DFT results

Crystal	Space group	Case	Method	Estimated energy of Ce³⁺'s lowest 4f-5d absorption [eV]
BaInI3	Pnma	-	r2SCAN+U ΔSCF, scaled to measurement	3.15
CaYAlO4	Pnma	site: Ca	PBEsol ΔSCF, scaled to measurement	2.65
Lu<sub>2</sub>OF<sub>4</sub>	Pmc2<sub>1</sub>	site: Lu1	PBEsol ΔSCF, scaled to measurement	4.02
cesium lanthanum hydride Cs<sub>3</sub>LaH<sub>6</sub>	Fm-3m	-	PBEsol ΔSCF, scaled to measurement	2.30